CaB5O8(OH)·H2O (P21/c): theory against experiment

Volume: experiment: 9.61 Å³/atom (diffraction) | calculated: r²SCAN+rVV10 9.41 Å³/atom